At the r2SCAN meta-GGA level, KRb2Bi (F-43m) shows a mean electron mass of 0.10 electron masses.

According to GGA-PBE, a WC-type niobium mononitride(112̄0) slab (P6̄m2, no. 187) (thickness t = 14.8 Å) has a density of states within about 0.2 eV of the Fermi level of 0.357 states/eV per atom.

At the GGA-PBE level, a rock-salt indium(III) nitride(0 0 1) slab (thickness t = 9.3 Å) (remark: doubtful) shows a density of states within about 0.2 eV of the Fermi level of 0.059 states/eV per atom.

According to PET-MAD-S 1.6+D3(BJ) (machine-learned potential), a Sb₂SeTe₂(0 1 0) slab (Cm, no. 8) (thickness t = 4.2 Å) has a surface energy of 0.3 J/m².

At the MS2 level, auricupride (AuCu₃) (remark: doubtful) shows a mean Fermi velocity of 8.218 10⁵ m/s.

According to RPBE, indium gallium antimonide (In₂GaSb₃) (P3m1, no. 156) (remark: doubtful) has a density of states within about 0.4 eV of the Fermi level of 0.036 states/eV per atom.

According to r2SCAN meta-GGA, the (11-20) surface of Si3C2Sn (P3m1) (5.3 Å film) has a theoretical band gap of 0.0 eV.

According to PBE+D3(BJ), an isolated sheet of Bi₂Sb₄Te₉ (C2/m, no. 12) (number of layers: 2) has a mean distance to the nearest neighbour of 3.034 Å, a height between the outermost atoms of 17.66 Å and a mean spacing of the layers of 10.09 Å.

According to GGA-PBEsol, aluminum gallium phosphide (Al₅GaP₆) (P31m, no. 157) has an energy of mixing from GaP and AlP in the P63mc structure of 1.331 meV/atom.

According to PET-OMat-S (machine-learned potential), intermetallic Ag₃PtAu₂ (C2, no. 5) has a shear modulus (Hill average) of 29.89 GPa, a Young's modulus (Hill average) of 83.10 GPa, a highest zone-centre vibration of the computed cell of 165.1 cm⁻¹, an energy of mixing from Ag2Au and Pt2Au in the C2/c structure of -11.97 meV/atom, a Poisson's ratio (Hill average) of 0.390 and a longitudinal speed of sound in a polycrystal of 3.370 km/s.

According to HSE06 hybrid DFT, an As-for-Se substitution in a sheet of ordered GaSe₀.₅S₀.₅ (on 1 of 8 sublattice sites) has an electron affinity of 5.4 eV.

At the r2SCAN meta-GGA level, ordered AgAsS₁.₅TeSe₀.₅ (Cm, no. 8) (remark: doubtful: it includes the strain energy of another functional's geometry) shows an energy of formation of 0.0 eV per atom.

At the GGA-PBEsol level, the (0 1 0) surface of titanium ruthenium oxide (TiRuO₄) (Cmmm, no. 65) (thickness t = 6.6 Å) shows a work function of 5.6 eV.

According to GGA-PBE, the (1 0 0) surface of yttrium indium nitride (YInN₂) (P4/nmm, no. 129) (thickness t = 8.6 Å) has a mean distance to the nearest neighbour of 2.286 Å, a distance between the film's outermost nuclei of 6.687 Å and a shortest distance between two atoms of 2.252 Å.

According to PET-MAD-S 1.6 (machine-learned potential), a neutral Ti vacancy in TiC (R-3m) (under +3% of biaxial strain in the (111) plane, 32-atom cell, C-rich) has a defect formation energy of 6.9 eV.

According to GGA-PBEsol, the (100) surface of TaNO (C2/m) (18.7 Å film) has a surface energy of 1.1 J/m².

According to MACE-MPA-0 (machine-learned potential), titanium(IV) sulfide (TiS₂) (P3̄m1, no. 164) (remark: doubtful: it includes the strain energy of another functional's geometry) has an energy of formation of -1.2 eV per atom. In experiments on it, the formation enthalpy is -407 kJ/mol (powder, thermochemical tables of Kubaschewski et al.).

According to GGA-PBEsol, Mg₆CdHgZn₄O₁₂ (P1, no. 1) has a mean distance from Hg to its 4 nearest neighbours of 2.239 Å.

At the PBEsol+D3(BJ) level, an intermetallic Mg₃Bi(1 1 1) slab (Pm3̄m, no. 221) (thickness t = 15.8 Å) (remark: doubtful: it includes the strain energy of another functional's geometry) shows a surface energy of 0.8 J/m².

According to DFT-LDA, an ordered PtSSe₀.₅Te₀.₅(0 1 0) slab (Cm, no. 8) (thickness t = 7.5 Å) has a surface energy of 1.3 J/m².

At the GGA-PBE level, berlinite (AlPO4) (P3121) (remark: doubtful: it includes the strain energy of another functional's geometry) shows an energy of formation of -2.6 eV per atom. As measured, it has a formation enthalpy of -1734 kJ/mol, or -2.995 eV/atom (298.15 K, HF solution calorimetry of Juza et al.).

At the SCAN level, neutral antisite Ge on the Sn sublattice (site 2 of 2) in tin germanide (SnGe₂) (P3m1, no. 156) (24-atom host supercell) shows a density of states within about 0.4 eV of the Fermi level of 0.087 states/eV per atom.

At the GGA-PBE level, the (100) surface of VMoGe4 (P21/m) (18.9 Å film) shows a work function of 4.6 eV.

According to LAK, the (110) surface of cubic BAs (F-43m) (13.5 Å film) has a theoretical smallest direct gap of 1.989 eV. As measured, bulk BAs (F-43m) has a smallest direct gap of 4.12 eV (298 K, ellipsometry).

According to GGA-PBEsol, the neutral O vacancy in rutile stannic oxide (24-atom host supercell) has a mean outward shift of the defect site's first shell of neighbours of -0.061 Å and a largest shift of a host atom of 0.076 Å.

At the DFT-LDA level, a CrMo₃C₂N₂(112̄0) slab (P6̄m2, no. 187) (thickness t = 7.1 Å) (remark: doubtful) shows a density of states within about 0.2 eV of the Fermi level of 0.583 states/eV per atom.

At the PET-OMat-S (machine-learned potential) level, an isolated sheet of 2H-tungsten telluride (1 ML) (remark: doubtful: it includes the strain energy of another functional's geometry) shows an energy of formation of -0.1 eV per atom.

At the revPBE level, an intermetallic NiCuAl₂(1 1 0) slab (P4/mmm, no. 123) (thickness t = 4.1 Å) (remark: doubtful: it includes the strain energy of another functional's geometry) shows a surface energy of 1.2 J/m².

At the PBE+D3(BJ) level, SnMoS4 (C2/m) shows a density of states within about 0.4 eV of the Fermi level of 0.384 states/eV per atom.

At the optB88-vdW level, an isolated sheet of Nb₂CS₂ (R3̄m, no. 166) (number of layers: 2) shows a work function of 5.8 eV.

According to GGA-PBEsol, the (0 1 0) surface of gallium aluminum oxide (GaAlO₃) (Cc, no. 9) (thickness t = 5.6 Å) has an ionization potential of 7.2 eV.

According to GGA-PBE, the (1 0 0) surface of scandium indium oxide (ScInO₃) (C2/m, no. 12) (thickness t = 17.3 Å) has an electron affinity of 4.3 eV.